{"formula": "MoO₃", "sg": "#114", "xc": "r2SCAN+U", "mean atomic volume [Å^3/atom]": 13, "experimental value": "MoO3 (Pnma): volume = 12.69 Å³/atom (diffraction)"}
{"formula": "Ni₃₀OsSi₉", "sg": "#12", "xc": "DFT-r2SCAN", "mean atomic volume [Å^3/atom]": 11}